Calculated properties

Q: What does DFT-HSE06 give for ordered Sr0.5Ca0.5F2 in P4/nmm (superlattice period 4 + 4)?
A: The cell volume per atom is 15.0 Å³ per atom.

Task: estimate the PET-OMat-S (machine-learned potential) result for NbMnNi2 in I4/mmm.
Answer: bulk modulus K 123 GPa

Q: What does DFT-r2SCAN give for HfNbCSe in P-6m2?
A: The density of electronic states g(E) within roughly 0.4 eV on either side of the Fermi level is 0.337 states/eV per atom.

Q: What does PET-OMat-S (machine-learned potential) give for FeCoNi2 in Pmm2?
A: The E_f is -0.06 eV per atom.

Task: estimate the DFT-r2SCAN result for LaYIr2As2 in Imm2 (superlattice period 1 + 1).
Answer: Y–neighbour distance averaged over the 12 closest atoms 3.177 angstrom

Q: What does GFN1-xTB (tight binding) give for NbSeS in P3m1 (2 + 2 superlattice)?
A: The cell volume per atom is 16.1 Å³ per atom.

Task: estimate the HISS result for B2 NiMn in Pm-3m.
Answer: density of electronic states g(E) within roughly 0.4 eV on either side of the Fermi level 0.119 states/eV per atom, spin polarization ratio near the Fermi energy 99.55 % and maximum site-projected spin moment 4.142 μ_B

Task: estimate the DFT-PBEsol result for PbZr3 in I4/mmm.
Answer: E_f -0.21 eV per atom

Task: estimate the DFT-PBEsol result for Ta4CoNi in Cmme (superlattice period 1 + 1).
Answer: optical reflectivity at a wavelength of 589 nm 60.69 % and RI at 193 nm 1.597

Q: What does PBEsol+SOC give for PdNi2 in P-3m1?
A: The net spin moment is 0.56 μB per atom.

Task: estimate the HISS result for ScCoBC in Pmm2 (superlattice period 3 + 3).
Answer: cell volume per atom 10.8 Å³ per atom

Task: estimate the DFT-PBEsol result for CaYPd4Si2P2 in Pmn2_1 (superlattice period 2 + 2).
Answer: E_f -0.99 eV per atom

Task: estimate the DFT-HSE06 result for Hf2InC in R-3m.
Answer: density of electronic states g(E) within roughly 0.4 eV on either side of the Fermi level 0.200 states/eV per atom

Task: estimate the DFT-r2SCAN result for Tb2CuInC in P4/mmm (remark: doubtful: it includes the strain energy of another functional's geometry).
Answer: E_f -0.36 eV per atom

Task: estimate the r²SCAN0 result for WMnO4 in Cmcm (remark: not the ground state).
Answer: computed band-gap energy 4.93 eV

Task: estimate the PET-OMat-S (machine-learned potential) result for IrGe in P6_3/mmc.
Answer: elastic stiffness c44 107.5 GPa, ω_max(Γ) of the simulation cell 208.4 cm-1, ν (Hill average) 0.345, isotropic aggregate V_P 4.500 km s⁻¹, aggregate shear-wave velocity V_S 2.189 km s⁻¹ and θ_D from the mean sound velocity 286.8 K
Experimentally, IrGe (Pnma) has a Debye temperature of 160 K (polycrystal, calorimetric, T^3 term of normal-state low-temperature heat capacity).

Task: estimate the DFT-PBEsol result for CoAgCu4 in Amm2 (superlattice period 1 + 1).
Answer: Co–neighbour distance averaged over the 12 closest atoms 2.577 angstrom

Q: What does DFT (LDA) give for AgCuAl2Se2Te2 in C2?
A: The computed band-gap energy is 0.77 eV.

Task: estimate the PET-OMat-S (machine-learned potential) result for Sc2AsBi in R-3m.
Answer: cell volume per atom 23.8 Å³ per atom

Q: What does DFT-PBEsol give for TiVB2 in P2_1/m (superlattice period 4 + 4)?
A: The density of electronic states g(E) within roughly 0.4 eV on either side of the Fermi level is 0.450 states/eV per atom.

Task: estimate the PBEsol+DMFT result for MoCoNi2 in P4/mmm.
Answer: largest lasting magnetic moment of any d shell in the paramagnetic regime 0.329 μ_B, largest instantaneous d-electron local moment 1.793 μ_B and m*/m_band 1.365

Q: What does DFT-PBEsol give for Mn4FeCoGe2 in P-4m2 (superlattice period 2 + 2) (remark: doubtful)?
A: The computed band-gap energy is 0.00 eV.

Task: estimate the GAM result for BaSrOTe in Pma2 (2 + 2 superlattice).
Answer: cell volume per atom 31.6 Å³ per atom

Task: estimate the DFT-r2SCAN result for Cu2C2N2SeS in Pc (superlattice period 2 + 2).
Answer: E_f 0.16 eV per atom

Q: What does AM05 give for Mn4Fe2AlGa in Pmmm (superlattice period 1 + 1)?
A: The net spin moment is 1.39 μB per atom.

Task: estimate the DFT-r2SCAN result for NbWC2 in Pmc2_1 (superlattice period 2 + 2).
Answer: mass per unit volume 11.35 g cm⁻³, ⟨d_NN⟩ 2.214 angstrom, length of lattice vector a 2.851 angstrom, lattice constant b 5.986 angstrom, lattice parameter c 5.155 angstrom and W–neighbour distance averaged over the 6 closest atoms 2.208 angstrom

Q: What does DFT-r2SCAN give for RbKAuP in Ama2?
A: The cell volume per atom is 29.8 Å³ per atom.

Task: estimate the PET-OMat-S (machine-learned potential) result for Zr6Si2BC in Amm2 (superlattice period 2 + 2).
Answer: cell volume per atom 17.6 Å³ per atom

Task: estimate the optB88-vdW result for Hf2OsAl3 in P6_3/mmc.
Answer: density of electronic states g(E) within roughly 0.4 eV on either side of the Fermi level 0.649 states/eV per atom

Task: estimate the DFT-r2SCAN result for Fe3Co in Pmmn (remark: doubtful: it relaxed to a cell whose proportions differ from the given one's by over 8%).
Answer: cell volume per atom 11.8 Å³ per atom

Q: What does PET-OMat-S (machine-learned potential) give for HfRh2AsP in P3m1 (superlattice period 1 + 1)?
A: The E_f is -0.77 eV per atom.

Q: What does DFT-HSE06 give for V2CoNiSi2 in P-6m2 (superlattice period 1 + 1)?
A: The density of electronic states g(E) within roughly 0.4 eV on either side of the Fermi level is 0.455 states/eV per atom.